DFT results

DFT-PBE predicts that trigonal strontium manganese boride SrMn6B4 in P-3m1 has a net magnetic moment of 1.06 μB/atom.
DFT-PBEsol predicts that orthorhombic FeCo3 intermetallic in Pmmm (+1% strain applied along the [010] axis) has a longest distance from Fe to its first shell of neighbours of 2.481 Å and a mean transverse strain of -0.378 %.
In experiments on Si3N4 (P63/m), the highest zone-centre phonon is 1047 cm⁻¹ (Raman). DFT-PBEsol predicts that γ-Si3N4 in Fd-3m (remark: without LO-TO splitting) has a highest zone-center phonon frequency of 953 cm-1.
DFT-PBE predicts that orthorhombic TiNbRu4Al2 intermetallic in Pmm2 (remark: doubtful: it includes the strain energy of another functional's geometry) has a formation energy of -0.39 eV/atom.